Simulation summary

r2SCAN+rVV10 gives orthorhombic Ra$_3$Bi$_2$O in #63 an atomic volume of 38 Å³ per atom.
the study of adsorption in HSE06 (starting from r2SCAN's structures) predicts that ilmenite cadmium metatitanate(0001) in #148 has an E$_{ads}$ of OH (HSE06) of 2.26 eV.
r²SCAN predicts that orthorhombic V$_2$RuGe in #40 has a crystal density of 8.62 g/cm3, a formation energy ΔE$_{cp}$ relative to the most competing phases of 14 meV per atom, a cohesive energy (E$_{coh}$) of 5.32 eV/atom and a density of states at the Fermi level of 0.56 per eV per atom.
r²SCAN predicts that scheelite-type SrZnF$_4$(112) has a γ$_{surf}$ of 0.6 J/m².
optB86b-vdW predicts that InSiSe3 in P-31m has a ΔH$_f$ of -0.5 eV/atom.
r²SCAN gives hexagonal YTh$_2$ in #187 a K$_0$ of 50 GPa.
r2SCAN+rVV10 gives orthorhombic TaIrSi in #62 a K$_0$ of 285 GPa.
r²SCAN gives tetragonal MgIn$_{16}$Ge$_7$Te$_{32}$(100) in #82 (remark: perhaps lowered by a distortion) a γ$_{surf}$ of 0.2 J/m².
HSE06 predicts that rhombohedral gallium germanium telluride in #166 has a calculated bandgap energy of 1.0 eV.
PBE0 gives Ba16Hf7WO32 in P4/mmm a calculated bandgap energy of 2.3 eV.
r2SCAN, of the electrons alone, at long wavelengths gives orthorhombic Bi$_2$Al$_4$O$_9$ in #55 a birefringence magnitude of 0.082 and a refractive index (RI) of 1.988.
HSE06 fit to orders, Monte Carlo gives triclinic FeVMoO$_7$ in #2 (transition: Néel) a Néel temperature from HSE06 energy mapping of 3 K. Measurements on it find a Néel temperature of 10.8 K.